DFT (r2SCAN) run on rock-salt uranium monobismuthide finished: cell volume per atom = 34.5 A^3/atom; vs observed: volume 32.22 Å³/atom (diffraction)
GFN1-xTB (tight binding) run on Al2GaP2As (space group I4mm) finished: cell volume per atom = 17.4 A^3/atom
DFT (PBEsol) run on Sc3Fe2Ru6Ni (space group R-3m) finished: electron spin polarization in an energy window around EF = -19.48 %, largest atomic spin magnetic moment = 1.940 μ_B
DFT (r2SCAN) run on magnesium copper zinc oxide MgCu2Zn3O6 (space group P31m) finished: lattice parameter a = 5.537 Å, unit-cell parameter c = 5.290 Å, crystal density = 5.244 g/cm^3, nearest-neighbor distance averaged over all atoms = 1.953 Å
r2SCANh run on chromium hexafluoride (CrF6) (space group R-3) finished: theoretical minimum direct energy gap = 2.783 eV
hybrid DFT (HSE06) run on CoPt (space group P4/nmm) (remark: doubtful: it includes the strain energy of another functional's geometry) finished: formation energy from the elements = -0.16 eV/atom; vs observed: CoPt (P4/mmm): formation enthalpy -25 kJ/mol (thermochemical compilation)
DFT (r2SCAN) run on intermetallic MnPtCoSn (space group F-43m) (remark: doubtful: the cell is unstable against strain in DFT) finished: vL (polycrystal) = 4.583 km s⁻¹, transverse wave speed cT in a polycrystalline solid = 2.270 km s⁻¹, Debye temperature from elastic wave velocities = 305.1 K
DFT (r2SCAN) run on CaTiF6 (space group Fm-3m), -1% biaxial strain in the (001) plane (remark: doubtful) finished: average electron effective mass = 4.88 m_e